DFT results

When TaNbWRu3 in P4mm is calculated with LDA, the DOS within ~0.2 eV of EF is 0.917 states/eV per atom. We ran GGA-PBEsol on BaCaRu2O6 in Pmn21 and found that its average volume per atom is 11.9 Å³ per atom. When TaNiB in #63 (at 4 GPa) is calculated with HSE06, the calculated band gap Eg is 0.00 eV. We ran GGA-PBEsol on Zr4PtIn2Ga in I4mm and found that its heat of formation is -0.57 eV/atom. When GdCuAl4Ge2 in #166 is calculated with r²SCAN, the magnetic moment is 0.89 μ_B/atom. When AcFeO6I in #149 is calculated with HSE06, the magnetic moment is 0.44 μ_B/atom. When Zn2InSb2 in Fmm2 is calculated with rMS-RPBEl, the DOS within ~0.2 eV of EF is 0.320 states/eV per atom. When HgInGa4Se8 in P-42m (+1% biaxial strain in the (001) plane, other dimensions held) is calculated with HSE06, the DOS within ~0.4 eV of EF is 0.224 states/eV per atom. We ran vdW-DF on orthorhombic YCrO3 (-0.8% uniaxial strain along [100]) (remark: not the ground state) and found that its hole eff. mass (directional harmonic avg.) is 2.429 m₀ and its maximum site-projected spin moment is 2.736 μB. Measurements on unstrained YCrO3 (orthorhombic perovskite, Pnma) find an ordered moment of 3 μB (for Cr, neutron diffraction). When 1T-HfS2 in #164 is calculated with rev-vdW-DF2, the conduction-band effective mass is 0.56 m₀. When CaCoGe in #62 (at 6 GPa) is calculated with r2SCAN+rVV10, the calculated band gap Eg is 0.00 eV. When Pt3Ni in #123 is calculated with GGA-PBEsol, the heat of formation is -0.05 eV/atom. When Cu2ZnGa2S5 in #8 is calculated with SG4, the hole eff. mass (directional harmonic avg.) is 0.675 m₀. We ran r²SCAN on CoAuSn in #139 (at 3 GPa) and found that its DOS within ~0.2 eV of EF is 0.681 states/eV per atom. When NaAgBaFeV2O8 in #156 (+1% biaxial strain in the (0001) plane) is calculated with r²SCAN, the energy relative to the unstrained structure is 1.377 meV atom⁻¹ and the direction-averaged in-plane stress σip (positive for tension) is 1.965 GPa. We ran PET-OMat-S (machine-learned potential) on Co2Pt3Ni2 in #107 and found that its average volume per atom is 13.0 Å³ per atom. When Hf2Rh3 in #139 is calculated with TM, the DOS within ~0.2 eV of EF is 0.597 states/eV per atom. We ran SCAN on antifluorite Rb2O (at 0.5 GPa) and found that its average volume per atom is 25.0 Å³ per atom. When Rb2O (Fm-3m) at ambient pressure is measured, the volume is 25.52 Å³/atom (diffraction). When La3TeO3 in #148 is calculated with SevenNet-l3i5 (machine-learned potential) (remark: without LO-TO splitting), the highest-frequency Γ mode without LO–TO splitting is 400 1/cm. When La3AsS3 in #11 is calculated with r²SCAN, the Debye temperature derived from elastic moduli is 264.8 K. We ran SCAN+rVV10 on a sheet of Sn4Se3Te and found that its hole eff. mass (directional harmonic avg.) is 0.177 m₀. When K3NbO2SeS in #35 is calculated with HSE12s (remark: doubtful: it includes the strain energy of another functional's geometry), the total energy with respect to the Cm-ordered phase is 1.883 meV atom⁻¹. When 1T-Gd2CCl2 in P-3m1 is calculated with HSE06+D3(BJ), the maximum site-projected spin moment is 7.011 μB. When Sc5Pt4Si in #123 is calculated with r²SCAN, the heat of formation is -1.15 eV/atom. When Ge4SiC3 in Pmm2 (at 2 GPa) is calculated with r2SCAN+rVV10, the first-shell Si bond distance (max.) is 1.929 angstrom and the volume change is -6.031 %. We ran GGA-PBEsol on Sc6BC in P2/m and found that its DOS within ~0.2 eV of EF is 1.172 states/eV per atom. We ran r2SCAN+SOC on ordered Hf0.8Zr0.2Ag in #123 (remark: doubtful) and found that its DOS within ~0.2 eV of EF is 0.967 states/eV per atom. When La2FeTiSe6 in Fm-3m is calculated with r²SCAN (remark: doubtful), the maximum site-projected spin moment is 3.115 μB. When BaSnTi2O6 in #8 is calculated with GW (G0W0 from PBEsol), the calculated band gap Eg is 3.32 eV. When NbSe2 in #194 (-1% biaxial strain in the (0001) plane) is calculated with r2SCAN+D3(BJ), the DOS within ~0.4 eV of EF is 0.587 states/eV per atom, the energy relative to the unstrained structure is 2.357 meV atom⁻¹ and the direction-averaged in-plane stress σip (positive for tension) is -1.764 GPa. We ran r²SCAN on Na2SiMoN4 in I-4 (+1.5% biaxial strain in the (001) plane) (remark: doubtful) and found that its hole eff. mass (directional harmonic avg.) is 1.683 m₀. When Co2B in I4/mcm (at 2.5 GPa) is calculated with HSE06, the DOS within ~0.2 eV of EF is 0.197 states/eV per atom, the spin polarization near the Fermi level is -23.14 % and the maximum site-projected spin moment is 1.651 μB. In the lab, Co2B (tetragonal CuAl2-type, I4/mcm) at ambient pressure shows an ordered moment of 0.8 μB (for Co).